{"compound": "rhombohedral ordered Sn1.5Ge1.5C", "space_group": "No. 160", "method": "PBEsol", "mean atomic volume [Å^3/atom]": 21.0}
{"compound": "cubic VFeCoAl", "space_group": "No. 216", "method": "SevenNet-l3i5 (machine-learned potential)", "mean atomic volume [Å^3/atom]": 11.8}
{"compound": "trigonal ordered Hg0.5Mg0.5Se", "space_group": "No. 156", "method": "PBEsol", "mean atomic volume [Å^3/atom]": 27.6}
{"compound": "tetragonal EuAl3Ga", "space_group": "No. 107", "method": "PBE", "mean atomic volume [Å^3/atom]": 20.6}
{"compound": "rhombohedral BaHfO2", "space_group": "No. 160", "method": "LDA", "mean atomic volume [Å^3/atom]": 18.9}
{"compound": "orthorhombic ordered Hf0.5Ti1.5N", "space_group": "No. 38", "method": "PET-OMAD-S (machine-learned potential)", "mean atomic volume [Å^3/atom]": 12.8}
{"compound": "monoclinic Sn4Ge3", "space_group": "No. 12", "method": "PBEsol", "mean atomic volume [Å^3/atom]": 24.0}
{"compound": "hexagonal TiS", "space_group": "No. 194", "experimental value": "volume = 15.18 Å³/atom (diffraction)", "method": "PBE", "mean atomic volume [Å^3/atom]": 14.9}
{"compound": "AlSb", "experimental value": "volume = 28.86 Å³/atom (diffraction)", "method": "MACE-MPA-0 (machine-learned potential)", "mean atomic volume [Å^3/atom]": 29.9}
{"compound": "Ta3NbC4", "space_group": "Pm-3m", "method": "LDA", "mean atomic volume [Å^3/atom]": 10.7}
{"compound": "monoclinic ordered Al0.75In0.25P0.25As0.75", "space_group": "No. 6", "method": "MACE-MPA-0 (machine-learned potential)", "mean atomic volume [Å^3/atom]": 24.1}
{"compound": "trigonal BaCa2Sb2", "space_group": "No. 164", "method": "PET-OMat-S (machine-learned potential)", "mean atomic volume [Å^3/atom]": 39.6}
{"compound": "Li2GaAlO4", "space_group": "C2/m", "method": "revPBE+D3(BJ)", "mean atomic volume [Å^3/atom]": 8.3}
{"compound": "rhombohedral B2NP", "space_group": "No. 160", "method": "PET-OMat-S (machine-learned potential)", "mean atomic volume [Å^3/atom]": 8.8}
{"compound": "tetragonal CoCu", "space_group": "No. 123", "method": "EAM (force field)", "mean atomic volume [Å^3/atom]": 11.4}
{"compound": "monoclinic CdHfO3", "space_group": "No. 8", "method": "MACE-MPA-0 (machine-learned potential)", "mean atomic volume [Å^3/atom]": 12.9}
{"compound": "ilmenite CdSnO3", "method": "r²SCAN", "mean atomic volume [Å^3/atom]": 13.1}
{"compound": "trigonal ordered Cd0.5Zn0.5O", "space_group": "No. 156", "method": "MACE-MPA-0+D3(BJ) (machine-learned potential)", "mean atomic volume [Å^3/atom]": 14.2}
{"compound": "orthorhombic Zr2CSi", "space_group": "No. 26", "method": "MACE-MPA-0 (machine-learned potential)", "mean atomic volume [Å^3/atom]": 14.7}
{"compound": "orthorhombic TiNbO4", "space_group": "No. 65", "method": "PBE", "mean atomic volume [Å^3/atom]": 11.4}
{"compound": "B2PSb", "space_group": "P3m1", "method": "PBE", "mean atomic volume [Å^3/atom]": 15.0}
{"compound": "rhombohedral Ti2CrWC4", "space_group": "No. 166", "method": "PBE", "mean atomic volume [Å^3/atom]": 9.8}
{"compound": "PbHfS3", "space_group": "Pnma", "experimental value": "volume = 23.40 Å³/atom (diffraction)", "method": "PBE", "mean atomic volume [Å^3/atom]": 24.8}
{"compound": "L12 MgAg3", "experimental value": "volume = 17.34 Å³/atom (diffraction)", "method": "r²SCAN", "mean atomic volume [Å^3/atom]": 17.5}